First-principles data

AgAuBr2Cl2 [P-1] (-3% biaxial strain in the (001) plane) was studied in HSE03, where its calculated smallest direct gap equals 1.175 eV.

Within HSE06, CdPbSSe [P3m1] (on the lattice of CdHgSSe) is found to have a calculated smallest direct gap of 1.809 eV.

AgAl3As2Te2 [P-4m2, no. 115] was studied in SCAN+rVV10, where its calculated smallest direct gap equals 1.157 eV.

Ra2AsI [R-3m] (-3% uniaxial strain along [11-20]) was studied in r2SCAN, where its calculated smallest direct gap equals 1.450 eV.

Zn2BiSbO6 [R-3, no. 148] was studied in HSE06, where its calculated smallest direct gap equals 3.700 eV.

Within WC, wurtzite boron monophosphide (uniaxial strain ε = -1.6% along [0001]) is found to have a calculated smallest direct gap of 2.630 eV. As measured, BP (F-43m) has a smallest direct gap of 4.25 eV (film, photo- and electroreflectance).

YSF [P-6m2] (on the lattice of YSeF) was studied in PBEsol, where its calculated smallest direct gap equals 1.754 eV.

Cs3Ag2Cl2Br3 [I4/mmm] (+2% uniaxial strain along [110], other dimensions held) was studied in DD-r2SCANH+SOC, where its calculated smallest direct gap equals 5.653 eV.

Within DD-r2SCANH, KAgCaSeS [P-1, no. 2] is found to have a calculated smallest direct gap of 4.478 eV.

Within B3LYP, CaB2O4 (calcium metaborate) [Cccm, no. 66] is found to have a calculated smallest direct gap of 7.499 eV.

Ag2InGaO4 [P-3m1] was studied in r2SCANh, where its calculated smallest direct gap equals 2.534 eV.

Within WC, B1 calcium monotelluride is found to have a calculated smallest direct gap of 2.571 eV.